Relaxed structures from a DFT study of K on La's site in La2O3 (P-3m1)

They can include metastable forms and reference structures, such as a clean host or a free molecule. Learned potentials proposed many of the starting structures, and made any amorphous part.

A periodic cell (KLa23O36, charge -2), relaxed in r2SCAN:
60
Lattice="7.8705 0 -6.1266 -3.9353 6.8161 -6.1266 3.9353 6.8161 6.1266" pbc="T T T"
O 1.978 5.625 -8.312
O 5.933 5.685 -8.246
O 3.936 9.089 -7.904
La 1.952 7.896 -7.683
La 5.961 7.967 -7.68
La 3.967 4.511 -7.622
O 5.69 3.44 -6.217
O 0.009 6.739 -6.167
O 3.88 6.667 -6.063
O 6.063 10.249 -6.063
K 7.873 2.271 -4.699
La 3.937 9.087 -4.747
La 3.943 2.232 -4.589
La 5.854 5.641 -4.627
La -1.935 5.705 -4.586
La 1.963 5.685 -4.634
La 7.869 9.082 -4.633
La -0.008 9.152 -4.626
La 5.963 12.47 -4.626
O 5.882 7.936 -4.043
O 1.966 7.98 -4.043
O 3.96 11.346 -4.045
O 5.791 1.039 -3.919
O 0.006 4.524 -3.899
O 3.893 4.497 -3.938
O 7.845 4.692 -3.918
O -1.822 7.9 -3.918
O 7.933 11.345 -3.931
O 3.936 9.088 -2.292
O 1.949 5.726 -2.21
O 5.851 5.699 -2.189
O 7.841 9.048 -2.208
O 0.043 9.124 -2.186
O 2.021 12.491 -2.21
O 3.927 2.246 -2.124
O 0.002 2.269 -2.079
O 9.822 5.703 -2.119
La 7.83 4.587 -1.555
La 1.956 1.105 -1.462
La 0.036 4.546 -1.461
La 3.892 4.534 -1.498
La 1.989 7.977 -1.548
La 5.871 7.957 -1.548
La 9.818 7.98 -1.46
La 3.948 11.328 -1.548
La 0.015 11.403 -1.496
O 2.107 3.578 -0.089
O 0.083 13.429 -0.087
O 7.801 6.847 -0.041
O 0.063 6.86 -0.039
O 3.932 6.913 -0.022
O 2.056 10.176 -0.021
O 5.82 10.171 -0.021
O 5.801 3.532 0.061
La 1.932 5.694 1.541
La 5.911 5.681 1.493
La 3.937 9.087 1.534
O 3.919 4.605 2.194
O 1.981 7.967 2.229
O 5.887 7.954 2.225

A periodic cell (KLa23O36), relaxed in r2SCAN with forces of up to 0.11 eV/Å left:
60
Lattice="7.8705 0 -6.1266 -3.9353 6.8161 -6.1266 3.9353 6.8161 6.1266" pbc="T T T"
O 1.889 5.823 -8.441
O 5.881 5.636 -8.205
O 3.871 9.059 -8.092
La 3.865 4.579 -7.656
La 5.885 7.927 -7.632
La 1.975 7.943 -7.365
O 5.585 3.463 -6.134
O 3.815 6.715 -6.077
O 0.029 6.813 -6.118
O 1.979 3.465 -6.05
O 5.871 10.234 -5.99
O 6.91 0.523 -5.559
La 3.833 2.355 -4.731
La 5.801 12.276 -4.675
K 8.048 2.428 -4.626
La 5.856 5.639 -4.607
La 3.886 9.073 -4.587
La 7.797 9.064 -4.623
La -1.948 5.682 -4.52
La 1.947 5.674 -4.511
La -0.041 9.113 -4.531
O 5.829 7.918 -3.975
O 7.853 11.343 -3.971
O 3.887 4.547 -3.874
O 7.871 4.762 -3.91
O 1.943 7.959 -3.91
O 3.812 11.325 -3.945
O -0.008 4.55 -3.84
O -1.824 7.854 -3.826
O 4.141 2.147 -2.371
O 3.928 9.122 -2.151
O 7.757 9.092 -2.198
O -0.02 2.295 -2.086
O 1.947 5.691 -2.076
O 5.884 5.684 -2.12
O 9.833 5.716 -2.051
O -0.009 9.124 -2.062
O 1.953 12.562 -2.148
La 7.836 4.529 -1.564
La 2.039 1.229 -1.53
La 3.945 4.478 -1.484
La 5.834 7.933 -1.518
La 1.957 7.962 -1.453
La 9.757 8.043 -1.507
La 0.019 11.369 -1.513
La 3.882 11.413 -1.499
La 0.003 4.551 -1.42
O 2.236 3.356 -0.14
O 0.211 13.512 -0.087
O 5.782 3.385 0.034
O -0.005 6.853 -0.007
O 3.938 6.876 0.044
O 2.041 10.277 -0.007
O 7.809 6.907 0.142
La 5.852 5.746 1.518
La 3.9 9.133 1.546
La 1.959 5.745 1.568
O 3.903 4.585 2.233
O 1.935 7.996 2.166
O 5.854 8.024 2.194

A periodic cell (KLa23O36, charge +2), relaxed in r2SCAN with forces of up to 0.29 eV/Å left:
60
Lattice="7.8705 0 -6.1266 -3.9353 6.8161 -6.1266 3.9353 6.8161 6.1266" pbc="T T T"
O 1.88 5.835 -8.437
O 5.887 5.63 -8.207
O 3.863 9.082 -8.022
La 3.854 4.594 -7.653
La 5.866 7.915 -7.618
La 1.956 7.941 -7.346
O 5.62 3.437 -6.139
O 1.976 3.464 -6.064
O 3.824 6.697 -6.091
O 0.011 6.813 -6.113
O 7.846 6.84 -6.115
O 5.876 10.273 -5.98
O 7.038 0.476 -5.626
La 3.832 2.354 -4.734
La 5.772 12.294 -4.651
K 7.999 2.437 -4.576
La 5.86 5.663 -4.588
La 3.873 9.083 -4.588
La 7.794 9.082 -4.631
La -1.93 5.659 -4.513
La 1.937 5.672 -4.516
La -0.059 9.098 -4.533
O 5.821 7.93 -3.97
O 3.803 11.326 -3.953
O 7.845 11.367 -3.97
O 3.897 4.555 -3.873
O 7.872 4.78 -3.884
O 1.934 7.952 -3.919
O -0.003 4.536 -3.834
O -1.856 7.848 -3.818
O 4.151 2.156 -2.388
O 3.914 9.125 -2.157
O 7.753 9.102 -2.207
O 1.937 12.555 -2.163
O -0.012 2.267 -2.095
O 1.942 5.681 -2.078
O 5.888 5.697 -2.079
O 9.863 5.729 -2.076
O -0.022 9.105 -2.057
La 2.061 1.223 -1.561
La 3.944 4.478 -1.486
La 7.861 4.56 -1.538
La 1.959 7.956 -1.462
La 5.822 7.961 -1.519
La 9.739 8.054 -1.533
La 0.017 11.343 -1.52
La 3.871 11.417 -1.498
La 0 4.527 -1.413
O 2.218 3.355 -0.157
O 0.299 13.488 -0.113
O 3.915 6.885 0.046
O 2.027 10.284 -0.003
O 5.742 3.374 0.054
O 7.911 6.918 0.151
La 5.831 5.731 1.52
La 3.894 9.124 1.534
La 1.968 5.758 1.561
O 3.895 4.568 2.215
O 1.922 8.009 2.159
O 5.862 8.014 2.165

A periodic cell (KLa23O36, charge -1, atomic moments summing to 0.9 μB), relaxed in r2SCAN with forces of up to 0.21 eV/Å left:
60
Lattice="7.8705 0 -6.1266 -3.9353 6.8161 -6.1266 3.9353 6.8161 6.1266" pbc="T T T"
O 1.976 5.622 -8.316
O 5.931 5.685 -8.257
O 3.935 9.091 -7.86
La 1.94 7.89 -7.679
La 5.965 7.964 -7.684
La 3.961 4.512 -7.622
O 5.676 3.447 -6.214
O 0.015 6.744 -6.165
O 3.88 6.644 -6.063
O 6.078 10.258 -6.069
K 7.868 2.28 -4.694
La 3.934 9.085 -4.733
La 3.937 2.218 -4.6
La 5.864 5.648 -4.625
La -1.931 5.701 -4.593
La 1.956 5.687 -4.641
La 0 9.133 -4.629
La 7.876 9.076 -4.639
La 5.948 12.473 -4.623
O 5.879 7.939 -4.044
O 1.972 7.977 -4.034
O 3.953 11.339 -4.048
O 5.791 1.042 -3.914
O 0.006 4.524 -3.898
O 3.898 4.498 -3.931
O 7.85 4.697 -3.912
O -1.829 7.903 -3.92
O 7.925 11.347 -3.929
O 3.939 9.086 -2.283
O 1.951 5.72 -2.214
O 5.849 5.699 -2.187
O 0.042 9.125 -2.191
O 7.84 9.051 -2.215
O 2.018 12.492 -2.212
O 3.922 2.248 -2.136
O 0.004 2.27 -2.068
O 9.838 5.706 -2.134
La 7.833 4.602 -1.557
La 1.966 1.097 -1.472
La 3.899 4.534 -1.5
La 0.031 4.555 -1.467
La 1.993 7.98 -1.54
La 5.872 7.958 -1.541
La 9.806 7.981 -1.463
La 3.945 11.326 -1.545
La 0.024 11.397 -1.493
O 2.121 3.591 -0.088
O 0.077 13.416 -0.082
O 7.811 6.841 -0.049
O 0.06 6.862 -0.043
O 3.93 6.905 -0.016
O 2.052 10.178 -0.02
O 5.821 10.179 -0.017
O 5.786 3.527 0.055
La 1.931 5.708 1.529
La 5.914 5.687 1.488
La 3.939 9.088 1.53
O 3.92 4.595 2.195
O 1.986 7.971 2.231
O 5.884 7.952 2.224

A periodic cell (KLa23O36, charge +1, atomic moments summing to 0.9 μB), relaxed in r2SCAN:
60
Lattice="7.8705 0 -6.1266 -3.9353 6.8161 -6.1266 3.9353 6.8161 6.1266" pbc="T T T"
O 5.912 5.71 -8.329
O 1.984 5.681 -8.229
La 5.84 7.965 -7.786
La 3.967 4.523 -7.623
La 1.875 7.96 -7.616
O 0.067 6.886 -6.211
O 4 7.022 -6.233
O 2.029 10.188 -6.199
O 5.788 10.15 -6.241
O 7.738 13.34 -6.233
O 5.757 3.626 -6.147
O 7.882 6.51 -5.901
K 7.856 2.107 -5.137
La 3.985 2.317 -4.597
La -1.997 5.661 -4.638
La 1.93 5.712 -4.609
La 5.874 5.7 -4.612
La 7.899 9.044 -4.618
La -0.032 9.084 -4.609
La 3.955 9.081 -4.612
La 5.97 12.575 -4.512
O -0.003 4.549 -3.991
O 3.912 4.629 -3.969
O -1.891 7.884 -3.998
O 1.967 7.982 -3.964
O 3.946 11.401 -4.018
O 5.918 7.955 -3.949
O 7.873 11.304 -3.946
O 5.835 1.118 -3.828
O 7.885 3.91 -3.424
O 7.851 2.777 -2.673
O 3.909 2.321 -2.163
O 9.711 5.641 -2.248
O 1.941 5.731 -2.198
O 5.979 5.705 -2.183
O 3.949 9.096 -2.162
O 7.903 9.069 -2.194
O 0.006 2.266 -2.097
O -0.021 8.991 -2.085
O 1.977 12.51 -2.125
La 1.997 1.151 -1.497
La 0.001 4.562 -1.505
La 3.928 4.587 -1.512
La 9.846 7.902 -1.55
La 2.003 7.975 -1.525
La 5.936 7.996 -1.506
La -0.055 11.341 -1.466
La 3.945 11.363 -1.505
La 7.842 4.738 -1.094
O 2.146 3.613 -0.039
O 7.899 6.902 -0.007
O 1.976 10.183 -0.003
O 5.898 10.186 -0.017
O 3.916 6.758 0.077
La 2.049 5.647 1.475
La 3.952 9.099 1.521
La 5.869 5.718 1.622
O 2.002 7.932 2.158
O 5.918 7.968 2.21
O 3.967 4.517 2.254

A periodic cell (KLa47O72, charge -2), relaxed in r2SCAN with forces of up to 0.12 eV/Å left:
120
Lattice="-11.8058 -6.8161 0 0 -13.6322 0 -7.8705 0 12.2532" pbc="T T T"
O -7.839 -13.622 0.001
O -9.845 -10.255 0.002
O -5.925 -10.201 0.001
O -3.96 -6.777 0.011
O -5.856 -3.403 0.011
O -1.986 -3.45 0.01
K -11.804 -18.176 1.45
La -9.839 -14.798 1.538
La -5.881 -14.763 1.529
La -11.81 -11.381 1.531
La -7.869 -11.36 1.507
La -3.907 -11.348 1.539
La -1.968 -7.977 1.541
La -9.863 -7.935 1.539
La -5.917 -7.937 1.531
La -7.888 -4.53 1.542
La -3.935 -4.544 1.525
La -1.947 -1.127 1.542
O -7.839 -15.889 2.214
O -11.807 -15.746 2.247
O -2.102 -12.578 2.248
O -9.831 -12.505 2.177
O -5.898 -12.488 2.176
O -11.807 -9.122 2.215
O -7.88 -9.088 2.178
O -3.962 -9.071 2.214
O -9.698 -5.757 2.247
O -5.908 -5.67 2.199
O -1.973 -5.691 2.199
O -3.922 -2.273 2.2
O -13.806 -14.761 4.013
O -9.799 -14.761 4.006
O -5.879 -14.752 3.978
O -11.802 -11.388 3.979
O -7.869 -11.359 3.952
O -3.96 -11.331 4.006
O -13.763 -7.984 4.014
O -9.851 -7.988 4.005
O -5.929 -7.942 3.979
O -7.846 -4.519 4.014
O -3.935 -4.545 3.983
O -11.805 -18.176 4.359
La -13.797 -19.322 4.606
La -11.802 -15.878 4.606
La -13.775 -12.496 4.646
La -9.825 -12.495 4.63
La -5.908 -12.489 4.631
La -7.876 -9.097 4.632
La -9.815 -5.696 4.606
La -5.901 -5.679 4.646
La -3.934 -2.275 4.646
La -7.847 -15.892 4.661
La -11.806 -9.114 4.661
La -3.956 -9.076 4.662
O -7.845 -13.593 6.149
O -13.769 -10.256 6.142
O -9.815 -10.265 6.15
O -5.949 -10.223 6.149
O -3.964 -6.804 6.143
O -5.876 -3.389 6.143
O -13.89 -16.974 6.217
O -11.79 -13.614 6.151
O -3.956 -13.627 6.152
O -11.803 -6.951 6.219
O -7.862 -6.839 6.151
O -9.721 -3.34 6.219
La -15.734 -18.159 7.649
La -13.792 -14.796 7.641
La -9.824 -14.782 7.649
La -13.738 -7.955 7.642
La -9.855 -7.956 7.65
La -11.804 -4.544 7.569
La -7.884 -4.513 7.641
La -15.741 -11.361 7.657
La -11.797 -11.399 7.668
La -7.87 -11.361 7.691
La -5.939 -7.941 7.67
La -5.871 -1.108 7.666
O -15.784 -15.89 8.319
O -11.806 -15.92 8.267
O -13.783 -12.51 8.303
O -9.819 -12.503 8.35
O -15.722 -9.091 8.303
O -11.796 -9.134 8.319
O -13.757 -5.673 8.268
O -9.85 -5.67 8.267
O -5.909 -5.664 8.303
O -7.832 -2.24 8.319
O -5.905 -12.476 8.351
O -7.885 -9.102 8.351
O -11.805 -4.544 10.046
O -15.722 -18.188 10.08
O -13.758 -14.777 10.075
O -9.858 -14.779 10.079
O -17.745 -14.739 10.093
O -15.741 -11.359 10.094
O -11.812 -11.405 10.093
O -17.663 -7.935 10.092
O -13.77 -7.933 10.075
O -9.836 -7.928 10.079
O -7.885 -4.55 10.074
O -7.87 -11.36 10.175
La -11.807 -15.917 10.738
La -13.762 -5.673 10.74
La -9.847 -5.672 10.738
La -17.699 -19.302 10.805
La -15.768 -15.904 10.761
La -17.724 -12.481 10.757
La -13.778 -12.515 10.756
La -9.834 -12.51 10.804
La -15.717 -9.082 10.757
La -11.789 -9.11 10.762
La -7.883 -9.084 10.806
La -7.857 -2.246 10.761
O -17.517 -16.917 12.172
O -11.814 -13.652 12.247
O -10.038 -10.122 12.171
O -15.72 -6.815 12.247
O -7.882 -6.797 12.246
O -7.858 -0.226 12.172

A periodic cell (KLa47O72), relaxed in r2SCAN:
120
Lattice="-11.8058 -6.8161 0 0 -13.6322 0 -7.8705 0 12.2532" pbc="T T T"
O -3.979 -13.593 0.101
O -5.861 -10.265 0.064
O -1.977 -3.434 0.052
O -0.998 -13.098 0.594
La -4.03 -11.292 1.377
La -2.033 -1.395 1.434
K -11.658 -17.975 1.489
La -9.822 -14.756 1.534
La -5.905 -14.737 1.5
La -11.81 -11.416 1.523
La -7.889 -11.368 1.506
La -1.995 -7.981 1.521
La -5.934 -7.946 1.507
La -3.968 -4.603 1.508
La -7.879 -4.525 1.526
La -9.839 -7.954 1.557
O -7.851 -15.885 2.193
O -11.806 -15.633 2.242
O -9.836 -12.494 2.195
O -5.924 -12.461 2.167
O -11.817 -9.141 2.173
O -7.891 -9.095 2.161
O -3.998 -9.083 2.185
O -9.686 -5.768 2.214
O -5.925 -5.691 2.184
O -1.99 -5.702 2.184
O -4.005 -2.338 2.175
O -3.741 -11.47 3.764
O -13.81 -7.814 3.81
O -5.883 -14.728 3.948
O -13.835 -14.779 4
O -9.796 -14.755 4.02
O -11.828 -11.374 3.988
O -7.862 -11.361 3.963
O -9.863 -7.987 3.982
O -5.93 -7.962 3.96
O -7.864 -4.513 4.01
O -3.946 -4.549 3.97
O -11.879 -18.192 4.157
La -11.812 -15.879 4.588
La -7.839 -15.879 4.634
La -13.803 -12.514 4.62
La -9.834 -12.482 4.636
La -5.851 -12.469 4.581
La -11.858 -9.073 4.599
La -7.882 -9.098 4.622
La -3.953 -9.141 4.592
La -9.855 -5.676 4.562
La -5.909 -5.694 4.623
La -3.946 -2.259 4.607
La -13.747 -19.314 4.879
O -5.819 -10.29 6.048
O -15.745 -20.415 6.135
O -11.826 -13.643 6.134
O -9.838 -10.231 6.124
O -13.81 -10.119 6.085
O -11.861 -6.92 6.128
O -7.871 -6.829 6.123
O -3.974 -6.828 6.121
O -5.866 -3.353 6.117
O -13.894 -17.049 6.165
O -7.812 -13.605 6.159
O -9.817 -3.379 6.191
La -13.805 -14.762 7.596
La -9.858 -14.782 7.621
La -11.815 -11.373 7.6
La -7.873 -11.381 7.638
La -15.78 -11.317 7.617
La -9.833 -7.978 7.595
La -5.904 -7.919 7.621
La -11.775 -4.529 7.626
La -7.905 -4.546 7.579
La -5.916 -1.09 7.641
La -15.742 -18.145 7.667
La -13.774 -7.979 7.675
O -13.816 -12.474 8.23
O -9.846 -12.499 8.249
O -15.766 -15.875 8.303
O -11.832 -15.908 8.274
O -5.905 -12.464 8.345
O -15.78 -9.056 8.322
O -11.798 -9.11 8.28
O -7.849 -9.11 8.268
O -13.747 -5.684 8.253
O -9.853 -5.705 8.255
O -5.916 -5.651 8.259
O -7.869 -2.268 8.278
O -17.735 -14.731 10.048
O -11.858 -11.38 10.034
O -9.812 -7.961 10.044
O -7.908 -4.561 10.019
O -15.707 -18.166 10.065
O -9.868 -14.782 10.106
O -13.761 -14.733 10.05
O -15.758 -11.327 10.067
O -7.89 -11.344 10.121
O -13.793 -7.964 10.093
O -17.75 -7.913 10.127
O -11.784 -4.538 10.052
La -15.759 -15.884 10.749
La -11.858 -15.917 10.702
La -17.734 -12.479 10.725
La -13.827 -12.487 10.69
La -9.894 -12.463 10.717
La -11.79 -9.088 10.714
La -7.844 -9.073 10.736
La -15.789 -9.05 10.748
La -13.765 -5.682 10.732
La -9.834 -5.717 10.721
La -7.878 -2.333 10.672
La -17.669 -19.233 10.761
O -17.522 -16.93 12.133
O -19.571 -6.982 12.13
O -13.749 -17.042 12.205
O -15.735 -13.594 12.234
O -17.738 -10.271 12.211
O -10.111 -10.138 12.219
O -15.72 -6.816 12.208
O -11.83 -6.791 12.231
O -7.876 -6.761 12.191

A periodic cell (KLa47O72, charge -1, atomic moments summing to 0.9 μB), relaxed in r2SCAN:
120
Lattice="-11.8058 -6.8161 0 0 -13.6322 0 -7.8705 0 12.2532" pbc="T T T"
O -7.846 -13.626 -0.001
O -9.843 -10.254 -0.001
O -5.926 -10.21 0
O -3.953 -6.788 0.006
O -5.867 -3.407 0.005
O -1.982 -3.441 0.005
K -11.804 -18.171 1.443
La -9.838 -14.795 1.54
La -5.886 -14.764 1.525
La -11.81 -11.38 1.526
La -7.871 -11.364 1.51
La -3.918 -11.351 1.538
La -1.97 -7.963 1.543
La -9.853 -7.945 1.542
La -5.916 -7.945 1.524
La -7.883 -4.541 1.539
La -3.938 -4.546 1.519
La -1.962 -1.135 1.545
O -7.842 -15.897 2.212
O -11.811 -15.749 2.248
O -2.092 -12.574 2.243
O -9.833 -12.503 2.179
O -5.903 -12.491 2.18
O -11.809 -9.119 2.211
O -7.875 -9.096 2.181
O -3.958 -9.071 2.212
O -9.709 -5.754 2.244
O -5.903 -5.677 2.19
O -1.974 -5.682 2.194
O -3.931 -2.279 2.193
O -13.81 -14.761 4.007
O -9.802 -14.765 4.006
O -5.879 -14.753 3.975
O -11.803 -11.392 3.977
O -7.873 -11.365 3.96
O -3.959 -11.336 4.003
O -13.767 -7.987 4.006
O -9.85 -7.992 4.002
O -5.932 -7.943 3.976
O -7.849 -4.525 4.003
O -3.938 -4.546 3.977
O -11.804 -18.176 4.393
La -13.801 -19.329 4.601
La -11.806 -15.872 4.607
La -13.78 -12.495 4.641
La -9.829 -12.499 4.632
La -5.907 -12.489 4.633
La -7.874 -9.1 4.636
La -9.813 -5.701 4.607
La -5.901 -5.681 4.637
La -3.936 -2.278 4.642
La -7.846 -15.895 4.655
La -11.809 -9.118 4.656
La -3.961 -9.075 4.657
O -11.799 -13.622 6.148
O -13.77 -10.254 6.144
O -7.865 -6.834 6.15
O -3.962 -6.804 6.144
O -5.882 -3.393 6.143
O -13.898 -16.964 6.212
O -7.845 -13.61 6.157
O -3.954 -13.632 6.151
O -9.822 -10.262 6.154
O -5.943 -10.224 6.152
O -11.806 -6.971 6.212
O -9.7 -3.343 6.218
La -13.79 -14.791 7.643
La -13.748 -7.959 7.64
La -11.803 -4.546 7.564
La -7.881 -4.524 7.641
La -15.739 -18.166 7.652
La -9.826 -14.779 7.653
La -15.743 -11.362 7.654
La -11.804 -11.395 7.664
La -7.87 -11.362 7.689
La -9.849 -7.962 7.653
La -5.933 -7.943 7.665
La -5.875 -1.114 7.664
O -15.779 -15.893 8.32
O -11.803 -15.924 8.264
O -13.787 -12.507 8.302
O -9.823 -12.499 8.347
O -5.91 -12.481 8.35
O -15.728 -9.094 8.305
O -11.798 -9.13 8.325
O -7.878 -9.106 8.349
O -13.753 -5.674 8.265
O -9.85 -5.675 8.27
O -5.906 -5.668 8.306
O -7.836 -2.249 8.329
O -11.805 -4.547 10.046
O -15.722 -18.195 10.082
O -13.758 -14.779 10.074
O -9.857 -14.778 10.083
O -17.741 -14.743 10.089
O -15.744 -11.363 10.094
O -11.817 -11.403 10.087
O -17.673 -7.94 10.092
O -13.775 -7.938 10.078
O -9.836 -7.937 10.084
O -7.885 -4.549 10.079
O -7.874 -11.367 10.178
La -11.807 -15.921 10.735
La -13.756 -5.677 10.736
La -9.851 -5.673 10.737
La -17.692 -19.309 10.797
La -15.762 -15.908 10.758
La -17.72 -12.484 10.757
La -13.781 -12.515 10.755
La -9.852 -12.509 10.795
La -15.723 -9.087 10.755
La -11.8 -9.11 10.76
La -7.872 -9.083 10.799
La -7.86 -2.258 10.761
O -17.526 -16.917 12.177
O -11.816 -13.647 12.245
O -10.04 -10.131 12.177
O -15.729 -6.82 12.245
O -7.88 -6.801 12.242
O -7.854 -0.226 12.184

A periodic cell (KLa47O72, charge +1, atomic moments summing to 0.9 μB), relaxed in r2SCAN:
120
Lattice="-11.8058 -6.8161 0 0 -13.6322 0 -7.8705 0 12.2532" pbc="T T T"
O -3.878 -6.863 0.035
O -7.972 -13.674 0.071
O -11.813 -13.959 0.217
K -11.808 -18.358 1.017
La -9.777 -14.757 1.491
La -5.915 -14.752 1.519
La -11.812 -11.361 1.523
La -7.879 -11.341 1.501
La -3.907 -11.32 1.518
La -9.869 -7.947 1.527
La -5.93 -7.942 1.526
La -2.058 -7.936 1.478
La -7.926 -4.517 1.52
La -3.963 -4.514 1.492
La -1.957 -1.12 1.514
O -5.898 -12.48 2.139
O -5.93 -5.667 2.145
O -1.994 -5.659 2.144
O -7.857 -15.88 2.235
O -9.844 -12.483 2.162
O -2.075 -12.55 2.222
O -11.819 -9.119 2.213
O -7.882 -9.075 2.178
O -3.975 -9.048 2.234
O -9.752 -5.745 2.23
O -3.953 -2.25 2.162
O -11.795 -16.535 2.719
O -11.821 -17.667 3.472
O -13.701 -14.757 3.935
O -11.815 -11.352 3.944
O -7.872 -11.353 3.939
O -3.959 -4.526 3.936
O -9.929 -14.76 3.951
O -5.921 -14.742 3.978
O -3.977 -11.31 3.97
O -13.782 -7.969 3.993
O -9.855 -7.973 4.01
O -5.918 -7.925 3.999
O -7.864 -4.51 3.977
La -13.854 -19.32 4.574
La -7.906 -15.883 4.63
La -13.795 -12.459 4.592
La -9.837 -12.466 4.605
La -5.913 -12.473 4.602
La -11.825 -9.092 4.622
La -7.874 -9.096 4.617
La -3.918 -9.054 4.626
La -9.796 -5.69 4.581
La -5.915 -5.648 4.602
La -3.958 -2.261 4.604
La -11.823 -15.697 5.031
O -11.83 -6.519 5.934
O -13.727 -17.073 6.046
O -15.698 -20.387 6.062
O -9.93 -17.072 6.051
O -15.695 -13.608 6.128
O -7.92 -13.63 6.141
O -11.814 -13.54 6.13
O -9.823 -10.27 6.129
O -13.79 -10.25 6.114
O -5.929 -10.225 6.145
O -7.947 -6.752 6.099
O -5.91 -3.388 6.128
La -15.773 -18.179 7.618
La -7.874 -11.354 7.647
La -15.734 -11.34 7.615
La -11.8 -11.321 7.62
La -5.908 -7.952 7.622
La -13.814 -7.924 7.625
La -9.801 -7.925 7.623
La -7.878 -4.571 7.639
La -11.84 -4.548 7.634
La -5.931 -1.165 7.615
La -13.84 -14.691 7.715
La -9.805 -14.724 7.698
O -11.838 -15.858 8.201
O -11.807 -9.01 8.188
O -15.755 -15.905 8.264
O -9.838 -12.48 8.333
O -5.917 -12.52 8.282
O -13.766 -12.449 8.322
O -15.738 -9.068 8.26
O -7.877 -9.084 8.272
O -13.809 -5.67 8.296
O -9.867 -5.655 8.293
O -5.898 -5.666 8.259
O -7.892 -2.307 8.278
O -17.732 -14.734 10.025
O -17.707 -7.979 10.023
O -9.817 -7.91 10.023
O -15.78 -18.189 10.057
O -9.873 -14.773 10.053
O -13.796 -14.718 10.098
O -15.741 -11.356 10.079
O -11.796 -11.323 10.054
O -13.788 -7.924 10.053
O -7.877 -4.639 10.126
O -11.844 -4.531 10.09
O -7.87 -11.373 10.163
La -17.704 -19.377 10.715
La -15.783 -15.91 10.748
La -11.837 -15.887 10.746
La -17.667 -12.487 10.716
La -9.87 -12.522 10.745
La -15.736 -9.071 10.741
La -11.79 -9.051 10.717
La -13.831 -5.667 10.74
La -9.902 -5.656 10.722
La -13.737 -12.44 10.758
La -7.877 -9.073 10.755
La -7.878 -2.294 10.763
O -7.888 -0.299 12.148
O -13.783 -17.01 12.228
O -17.545 -16.821 12.229
O -11.796 -13.603 12.185
O -17.711 -10.243 12.244
O -13.792 -10.191 12.229
O -10.017 -9.994 12.22
O -15.766 -6.822 12.187
O -9.877 -3.419 12.219

A periodic cell (KLa23O36, charge +1, atomic moments summing to 0.9 μB), relaxed in r2SCAN with forces of up to 0.74 eV/Å left:
60
Lattice="7.8705 0 -6.1266 -3.9353 6.8161 -6.1266 3.9353 6.8161 6.1266" pbc="T T T"
O 1.865 5.833 -8.436
O 5.885 5.613 -8.203
O 3.839 9.052 -8.104
La 3.847 4.596 -7.668
La 5.842 7.914 -7.635
La 1.962 7.951 -7.336
O 5.631 3.416 -6.144
O 1.97 3.482 -6.074
O 3.835 6.726 -6.093
O -0.014 6.805 -6.119
O 7.856 6.842 -6.114
O 5.82 10.242 -5.998
O 7.08 0.418 -5.636
La 3.84 2.374 -4.745
K 7.977 2.427 -4.603
La 5.877 5.664 -4.599
La -0.083 9.093 -4.552
La 3.859 9.058 -4.569
La 7.787 9.076 -4.649
La 5.725 12.261 -4.643
La -1.914 5.644 -4.501
La 1.943 5.666 -4.513
O 5.824 7.933 -3.966
O 7.826 11.38 -4.009
O 3.905 4.567 -3.882
O 7.883 4.756 -3.907
O 1.91 7.946 -3.914
O 3.787 11.307 -3.916
O 0.008 4.516 -3.837
O -1.875 7.837 -3.835
O 4.162 2.155 -2.398
O 7.747 9.121 -2.216
O 1.929 12.557 -2.166
O -0.007 2.251 -2.099
O 1.95 5.677 -2.082
O 5.91 5.707 -2.086
O 9.865 5.732 -2.053
O -0.04 9.114 -2.059
O 3.905 9.107 -2.136
La 2.086 1.232 -1.58
La 7.859 4.521 -1.561
La 3.959 4.489 -1.485
La 1.938 7.938 -1.45
La 5.823 7.962 -1.52
La 9.728 8.066 -1.547
La 0.01 11.335 -1.524
La 3.853 11.408 -1.472
La 0.014 4.515 -1.407
O 2.22 3.355 -0.157
O 0.352 13.529 -0.138
O 5.781 3.392 0.045
O 3.92 6.861 0.045
O 2.019 10.278 -0.004
O 7.957 6.918 0.188
La 5.828 5.721 1.518
La 3.897 9.104 1.53
La 1.963 5.742 1.558
O 5.875 8.015 2.147
O 3.898 4.561 2.229
O 1.914 8.006 2.163
